{"formula": "alpha-anhydrous beryllium sulfate", "expt.": "volume = 11.59 Å³/atom (diffraction)", "xc": "DFT (PBEsol)", "V/N [Å³ per atom]": 11.9}
{"formula": "CsCl-type thallium monobromide", "expt.": "volume = 31.52 Å³/atom (diffraction)", "xc": "vdW-DF3-opt2", "V/N [Å³ per atom]": 31.0}
{"formula": "antiferroelectric orthorhombic lead hafnium oxide", "expt.": "volume = 14.12 Å³/atom (diffraction)", "xc": "LAK", "V/N [Å³ per atom]": 14.5}
{"formula": "Th3P4-type La3Te4", "expt.": "volume = 31.79 Å³/atom (diffraction)", "xc": "DFT-LDA", "V/N [Å³ per atom]": 30.1}
{"formula": "monoclinic boron trisulfide", "sg": "P2_1/c", "expt.": "volume = 20.04 Å³/atom (diffraction)", "xc": "revPBE+D3", "V/N [Å³ per atom]": 18.3}
{"formula": "wolframite indium orthoniobate", "expt.": "volume = 11.96 Å³/atom (diffraction)", "xc": "PBE0", "V/N [Å³ per atom]": 12.0}
{"formula": "zircon erbium vanadate", "expt.": "volume = 13.17 Å³/atom (diffraction)", "xc": "PBE+U", "V/N [Å³ per atom]": 13.3}
{"formula": "ErSi2", "sg": "P6/mmm", "xc": "revTPSS", "V/N [Å³ per atom]": 18.1}